Crystal; Symmetry; Case; Method; Remark; Highest phonon wavenumber at q = 0 (without LO–TO splitting) [cm⁻¹]; experimental value
hexagonal YFBr₂; P6₃/mmc; -; vdW-DF3-opt1; without LO-TO splitting; 357; -
trigonal SrMg₅P₄; P3̄m1; -; PBEsol; without LO-TO splitting; 346; -
Au2HgGeTe4; I-42m; -; r2SCAN; without LO-TO splitting; 206; -
orthorhombic CrSi₂; Fddd; +1% (001) biaxial strain; PBEsol; without LO-TO splitting; 505; unstrained CrSi2 (P6422): highest zone-centre phonon = 456 cm⁻¹ (single crystal, 295 K, circularly polarised Raman)
monoclinic Ga₃Al₂N₄P; Cm; -; PBEsol; without LO-TO splitting; 677; -
cubic Ru₂AlSi; Fm3̄m; uniaxial [110] strain of +1%; r2SCAN; without LO-TO splitting; 359; -
alpha-cristobalite SiO₂; P4₁2₁2; -1% (100) biaxial strain; r2SCAN; without LO-TO splitting; 1200; unstrained SiO2 (P41212): highest zone-centre phonon = 1196 cm⁻¹ (powder, infrared spectroscopy)
BaAs2; C2/c; -; PBEsol; without LO-TO splitting; 139; -
orthorhombic ordered Sn₀.₂₅Ge₀.₁₂₅Si₀.₆₂₅; Cmm2; -; LDA; without LO-TO splitting; 462; -
monoclinic Ba₂Sn₃O₈; C2/m; -1.5% (001) biaxial strain; PBEsol; without LO-TO splitting; 596; -
orthorhombic Sc₃As₂Se; Immm; -; HSE06; without LO-TO splitting; 261; -
HfSnPtSe6; R3; -2.4% biaxial strain in the (0001) plane; r2SCAN+D3(BJ); without LO-TO splitting; 240; -
Cu4SiGeS6; Cm; on the lattice of Cu4SiGeSe6; PBEsol; without LO-TO splitting; 429; -
tetragonal Pd₂CuIn; P4/mmm; -; PBEsol; without LO-TO splitting; 212; -
Rh7Al; Fm-3m; -; GFN1-xTB (tight binding); without LO-TO splitting; 276; -
rhombohedral InAl₃AsBi₃; R3m; -; PET-OMAD-S (machine-learned potential); without LO-TO splitting; 325; -